Computed values

[r2SCAN+U] chromium dioxide [I4/m, tetragonal]: average volume per atom = 11.7 Å³ per atom; vs lab value: CrO2 (P42/mnm): volume 9.50 Å³/atom (diffraction)
[DFT-r2SCAN] Ta5Ga3 [I4/mcm]: ρ_calc = 13.94 g/cm³, decomposition energy (negative if stable) = 14 meV/atom, cohesive energy = 6.37 eV/atom, electronic DOS g(EF) = 0.54 per eV per atom
[DFT-r2SCAN] Fe3Co4Al [Im-3m]: highest magnetic moment on any atom = 3.05 Bohr magnetons, μ0M = 1.90 T, magnitude of the spin polarization at the Fermi level = 62 %, energy of the lowest non-ferromagnetic order relative to the ferromagnetic state = 205 meV per magnetic atom
[DFT-r2SCAN] NiMn2Cr2O8 [P-1, triclinic] (remark: the magnetic order is undecided): highest magnetic moment on any atom = 2.33 Bohr magnetons, μ0M = 0.00 T, energy of the lowest non-ferromagnetic order relative to the ferromagnetic state = -60 meV per magnetic atom